PBE+U predicts that CoV2P2O10 (space group P21/c) has a net moment of 0.3 μB per atom. PET-MAD-S 1.6 (machine-learned potential) gives LiCl (space group P63mc) (at 2 GPa) a volume of 19 Å³ per atom. Experimentally, LiCl (Fm-3m) at ambient pressure has a volume of 17.00 Å³/atom (diffraction). DFT (PBEsol) predicts that HfTiZr2O8 (space group P-42m) (+3% uniaxial strain along [001]) has a volume of 11 Å³ per atom. DFT (PBE) predicts that SnSiO4 (space group P2) ((100)-plane biaxial strain: +1.6%, cell clamped out of plane) has an energy relative to the unstrained cell of 1.241 meV/atom and a mean in-plane stress, positive in tension of 1.156 GPa. PET-OMat-S (machine-learned potential) gives Cu2GaAlTe4 (space group I-4) a volume of 28 Å³ per atom. DFT (r2SCAN) predicts that VWC2 (space group Pmm2) (-3% equibiaxial strain in (001)) has a volume of 9 Å³ per atom. DFT (PBE) gives Ag7In3 (space group P3m1) (remark: doubtful: the k-mesh, or the interpolation on it, may be too coarse) a volume of 20 Å³ per atom. DFT (PBEsol) predicts that Ga2AlP3 (space group P3m1) has a density of 3.548 g/cm³, a mean distance to the nearest neighbour of 2.358 Å, a lattice constant a of 3.854 Å, a lattice constant c of 9.437 Å and a mean distance from the P site to its 4 nearest neighbours of 2.360 Å. DFT (PBE) gives PbZrO3 (space group Amm2) a volume of 15 Å³ per atom. As measured, PbZrO3 (Amm2) has a volume of 14.36 Å³/atom (diffraction). DFT (PBE) predicts that Sc2InGaO6 (space group P-3m1) (+0.75% uniaxial strain along [0001]) has a static permittivity of 32. revPBE+SOC predicts that AgInAu2Sn (space group P3m1) has a calculated band gap of 0.0 eV. HSE06@PBE gives GaAlAsSb (space group R3m) (+2% biaxial strain in the (0001) plane, other dimensions held) a calculated smallest direct gap of 0.631 eV. DFT (PBEsol) gives Ba2ScTaO6 (space group P4/mmm) a lattice constant a of 4.085 Å, a lattice constant c of 8.278 Å, a density of 7.172 g/cm³, a mean distance to the nearest neighbour of 2.163 Å, a shortest distance from Sc to its first shell of neighbours of 2.042 Å and a longest distance from Sc to its first shell of neighbours of 2.190 Å. DFT-LDA predicts that HfTiSi2 (space group P2_1/m) (-0.8% equibiaxial strain in (001)) has a density of states within about 0.2 eV of the Fermi level of 0.275 states/eV per atom. HSE06@PBE predicts that HfZrBr4Cl4 (space group P2) (+3% uniaxial strain along [100], other dimensions held) has a calculated smallest direct gap of 4.410 eV. MACE-MPA-0 (machine-learned potential) gives MnCoF2Cl2 (space group Cmmm) a volume of 18 Å³ per atom. WC gives Co3PtGeSi3 (space group R3) a density of states within about 0.2 eV of the Fermi level of 0.459 states/eV per atom. PW91 gives Li2TaNbO6 (space group C2) (uniaxial strain ∥ [001]: +3%) (remark: doubtful) a hole mass (harmonic mean over directions) of 1.614 m_e. PET-OMat-S (machine-learned potential) gives RuAl5 (space group R-3c) a shear modulus (Hill average) of 44.51 GPa, a Young's modulus (Hill average) of 117.7 GPa, an elastic constant C11 of 171.4 GPa, an elastic constant C12 of 66.77 GPa, an elastic constant C13 of 78.73 GPa and an elastic constant C33 of 208.8 GPa. DFT (PBEsol) predicts that a sheet of CdI2 (+2% biaxial strain in its plane) has an energy relative to the unstrained cell of 4.218 meV/atom and a mean in-plane stress, positive in tension of 0.673 N/m. DFT-LDA gives ZrGe2O6 (space group C222) a mean electron mass of 0.75 electron masses. SevenNet-0 (machine-learned potential) predicts that HfTi2SiO8 (space group Pmmm) (under an applied pressure of 7.5 GPa) has a volume of 10 Å³ per atom. DFT (PBEsol) predicts that InVSe4 (space group P2_1/c) (ferromagnetically ordered) has an energy of formation of -0.4 eV per atom. LDA (VWN) gives Co2NiPt3 (space group P-3m1) a net moment of 0.9 μB per atom.